DFT results

Calculations on B5Sc3Sn [P-6m2] with PBEsol yield a volume per atom of 12 Å³/atom.

With HSE06, we obtain for CuIr2KS4 [R3m] a volume per atom of 18 Å³/atom.

Calculations on CdTe2Zn [R3m] with r²SCAN+rVV10 yield a volume per atom of 31 Å³/atom.

With r²SCAN+rVV10, we obtain for AgInTe4Zn2 [I-42m] a volume per atom of 31 Å³/atom.

With r2SCAN, we obtain for BaCu2Si [P63/mmc] a volume per atom of 21 Å³/atom.

With r2SCAN, we obtain for AuIn15O56Sn16 [R-3m] a volume per atom of 12 Å³/atom.

Calculations on SbSeCl [P3m1] with r²SCAN+D4 yield a volume per atom of 28 Å³/atom.

With r2SCAN, we obtain for AuGeSc [P63mc] a volume per atom of 19 Å³/atom. Experiment gives it a volume of 18.34 Å³/atom (diffraction).

Calculations on Ag2BeGeS4 [I-4] with HSE06 yield a volume per atom of 20 Å³/atom.

With HSE06, we obtain for In3AlO6 [R-3] a volume per atom of 12 Å³/atom.

With r²SCAN+rVV10, we obtain for α-P2Zn a volume per atom of 19 Å³/atom. In the lab, it shows a volume of 19.99 Å³/atom (diffraction).

Calculations on BCoTa [Pnma] with r2SCAN yield a volume per atom of 11 Å³/atom.

Calculations on Fe5MgO9 [P-1] with HSE06 yield a volume per atom of 10 Å³/atom.

Calculations on In30MoO32Zn [P4mm] with r2SCAN yield a volume per atom of 18 Å³/atom.

Calculations on Bi2NiO14Se2Te [P-31c] with r²SCAN+rVV10 yield a volume per atom of 14 Å³/atom.

Calculations on Al3CsSb2Te2 [P42/mmc] with r²SCAN+rVV10 yield a volume per atom of 33 Å³/atom.

Calculations on Co2O6Te [R-3] with r²SCAN+U+rVV10 yield a volume per atom of 11 Å³/atom.

Calculations on Sr4CaO5 [R-3m] with r2SCAN yield a volume per atom of 16 Å³/atom.

Calculations on HgMg4O48P16V3 [P-1] with r²SCAN+U yield a volume per atom of 12 Å³/atom.

With r2SCAN, we obtain for MoN8Ti7 [Fm-3m] a volume per atom of 10 Å³/atom.

Calculations on CsIn2La3Se6 [P-1] with r2SCAN yield a volume per atom of 36 Å³/atom.

Calculations on Cd2InMg6Se9 [P1] with HSEsol yield a volume per atom of 27 Å³/atom.

Calculations on NaCl-type CdS with r2SCAN yield a volume per atom of 20 Å³/atom. In the lab, CdS (F-43m) shows a volume of 24.81 Å³/atom (diffraction).

Calculations on Ac3O6Th [Ia-3] with r2SCAN yield a volume per atom of 20 Å³/atom.